First-principles data

With HSE06+D3, we obtain for C16H16N2S4 (P-1) (at 4 GPa) (remark: doubtful) a hole mass (harmonic mean over directions) of 3.403 m_e. With LAK, we obtain for orthorhombic thallium lead iodide (No. 63) a formation energy of -1.01 eV/atom. Calculations on SrCrF6 (Fm-3m) with r²SCAN yield a volume of 18.9 Å³/atom. Experiment gives SrCrF6 (R-3m) a volume of 12.52 Å³/atom (diffraction). With PET-OMAD-S+D3(BJ) (machine-learned potential), we obtain for monoclinic C6H10S2 (No. 14) a volume of 9.7 Å³/atom. Calculations on tetragonal Ca3RuFe2O9 (No. 123) with r²SCAN (remark: doubtful) yield a formation energy of -2.17 eV/atom. With r²SCAN, we obtain for TaNb2MoC4 (Cm) a lattice constant a of 10.39 Å, a lattice constant b of 3.141 Å, a lattice constant c of 5.482 Å, a density of 9.623 g/cm³, a mean distance to the nearest neighbour of 2.194 Å and a β of the conventional cell of 100.0 °. With r²SCAN, we obtain for tetragonal Ti4CrMoNi2 (No. 123) a lattice constant a of 4.334 Å, a lattice constant c of 5.990 Å, a density of 6.743 g/cm³ and a mean distance to the nearest neighbour of 2.631 Å. With PBE0, we obtain for monoclinic silver metavanadate (No. 12) (lattice fixed to that of AgTaO3) an onset of strong absorption (10 per μm) of 4.263 eV, a reflectance at 589 nm of 15.90 %, a refractive index at 589 nm of 2.326, an extinction coefficient at 589 nm of 0.000, a refractive index at 193 nm of 2.025 and an extinction coefficient at 193 nm of 1.096.